| crystal | space group | system | theory | computed band gap [eV] | experiment |
|---|---|---|---|---|---|
| Cd3HgSeTe3 | Cm | (010) surface, 11.3 Å film | HISS | 1.9 | - |
| V2GaC | P63/mmc | (10-10) surface, 10.0 Å film | HSE | 0.0 | - |
| iridium triiodide | C2/m, No. 12 | - | HSE | 2.2 | band gap 1.49 eV (powder, 295 K, diffuse reflectance) |
| Y$_{2}$ScIn$_{3}$Se$_{6}$ | C2/m, No. 12 | - | HISS | 1.1 | - |
| RuN2 | Pnnm | (100) surface, 6.1 Å film | HSE | 0.0 | - |
| Zr$_{3}$Fe | Cmcm, No. 63 | (100) face, 8.1 Å thick film | HSEsol | 0.0 | - |
| Au$_{2}$In$_{6}$Sn | P-3m1, No. 164 | (10-10) face, 4.0 Å thick film | GGA-PBEsol | 0.0 | - |
| WPt$_{2}$Ni | - | film with its surfaces parallel to the (100) planes, ~10 Å thick ({110} of the parent tetragonal lattice), outermost Ni replaced by Mn | HSE | 0.0 | - |